Calculated properties

Within PET-OMat-S (machine-learned potential), RuNiGe2 (P4/mmm) (remark: without LO-TO splitting) is found to have a highest zone-center phonon of 247 cm⁻¹.
NiSi3P4 (I-42m) was studied in GGA-PBEsol (remark: without LO-TO splitting), where its highest zone-center phonon equals 500 cm⁻¹.
Sc2Fe (I4/mcm) was studied in PET-OMAD-S (machine-learned potential) (remark: without LO-TO splitting), where its highest zone-center phonon equals 255 cm⁻¹.
Within GGA-PBEsol, rock-salt TaC (Fm-3m) (+0.5% biaxial strain in the (001) plane) (remark: without LO-TO splitting) is found to have a highest zone-center phonon of 568 cm⁻¹.
Within PET-OMAD-S (machine-learned potential), PtS (P4_2/mmc) (remark: without LO-TO splitting) is found to have a highest zone-center phonon of 461 cm⁻¹.
TaWMoP3 (P3m1) was studied in GGA-PBEsol (remark: without LO-TO splitting), where its highest zone-center phonon equals 438 cm⁻¹.
W4Nb (R-3m) was studied in r²SCAN (remark: without LO-TO splitting), where its highest zone-center phonon equals 255 cm⁻¹.
Within PET-OMat-S (machine-learned potential), LaVBN (P4/nmm) (remark: without LO-TO splitting) is found to have a highest zone-center phonon of 962 cm⁻¹.
C14 ZrOs2 was studied in GGA-PBEsol (remark: without LO-TO splitting), where its highest zone-center phonon equals 242 cm⁻¹.
In2PAs (R-3m) was studied in r²SCAN (remark: without LO-TO splitting), where its highest zone-center phonon equals 218 cm⁻¹.
Within PET-OMAD-S (machine-learned potential), HfAu2Zn (Fm-3m) (remark: without LO-TO splitting) is found to have a highest zone-center phonon of 130 cm⁻¹.
Within GGA-PBEsol, rock-salt ScS (Fm-3m) (at 8 GPa) (remark: without LO-TO splitting) is found to have a highest zone-center phonon of 368 cm⁻¹.
Within PET-OMAD-S (machine-learned potential), InBP2 (R3m) (remark: without LO-TO splitting) is found to have a highest zone-center phonon of 700 cm⁻¹.
Within GGA-PBEsol, MgZnSe2 (P63mc) (remark: without LO-TO splitting) is found to have a highest zone-center phonon of 328 cm⁻¹.
Within r²SCAN, silver subfluoride (Ag2F) (P-3m1) (-1% uniaxial strain along [1-100]) (remark: without LO-TO splitting) is found to have a highest zone-center phonon of 262 cm⁻¹.
Within PET-MAD-S 1.6 (machine-learned potential), HfNbC2 (P4/mmm) (remark: without LO-TO splitting) is found to have a highest zone-center phonon of 615 cm⁻¹.
Within PET-OMat-S (machine-learned potential), rock-salt LaSe (remark: without LO-TO splitting) is found to have a highest zone-center phonon of 175 cm⁻¹.
Within GGA-PBEsol, MgAl2O4 spinel (Fd-3m) (at 3 GPa) (remark: without LO-TO splitting) is found to have a highest zone-center phonon of 759 cm⁻¹. When MgAl2O4 (cubic spinel, Fd-3m) at ambient pressure is measured, the highest zone-centre phonon is 782 cm⁻¹ (single crystal, Raman spectroscopy).
Within GGA-PBEsol, BeF2 (Fm-3m) (remark: without LO-TO splitting) is found to have a highest zone-center phonon of 474 cm⁻¹.
Within GGA-PBEsol, zincite (ZnO) (-0.8% equibiaxial strain in (0001)) (remark: without LO-TO splitting) is found to have a highest zone-center phonon of 540 cm⁻¹. Experiment gives ZnO (P63mc) a highest zone-centre phonon of 552 cm⁻¹ (the silent B1 mode, at 10 K, by inelastic neutron scattering, on a single crystal).
marcasite-type RuAs2 (Pnnm) was studied in PET-OMAD-S (machine-learned potential) (remark: without LO-TO splitting), where its highest zone-center phonon equals 298 cm⁻¹.
Within GGA-PBEsol, Ga3P2As (P3m1) (remark: without LO-TO splitting) is found to have a highest zone-center phonon of 366 cm⁻¹.
Within GGA-PBEsol, AlB2-type MgB2 (P6/mmm) (-0.8% biaxial strain in the (11-20) plane) (remark: without LO-TO splitting) is found to have a highest zone-center phonon of 701 cm⁻¹.
dolomite-type CaB2SnO6 was studied in GGA-PBEsol (remark: without LO-TO splitting), where its highest zone-center phonon equals 1222 cm⁻¹.